compound, space group, system, functional, remark, result, experiment
inverse perovskite SnSr3O, -, -, PET-OMAD-S (machine-learned potential), -, G_H 35.89 GPa; Young's modulus (Voigt–Reuss–Hill average) 86.16 GPa; single-crystal elastic constant C11 89.40 GPa; single-crystal elastic constant C12 27.18 GPa; single-crystal elastic constant C44 39.49 GPa; highest Γ-point phonon frequency of the simulation cell 319.7 cm⁻¹, -
rock-salt hafnium nitride, Fm-3m, ε_biax = +1% in the (001) plane, SevenNet-0 (machine-learned potential), -, atomic volume 11.8 A^3/atom, unstrained HfN (Fm-3m): volume = 11.53 Å³/atom (diffraction)
AlScIn2N4, R3m, -, vdW-DF-cx, doubtful, m_e* 0.34 m0, -
lithium hexafluoroarsenate (LiAsF6), R-3, -, DFT (PBEsol), doubtful, atomic volume 12.0 A^3/atom, -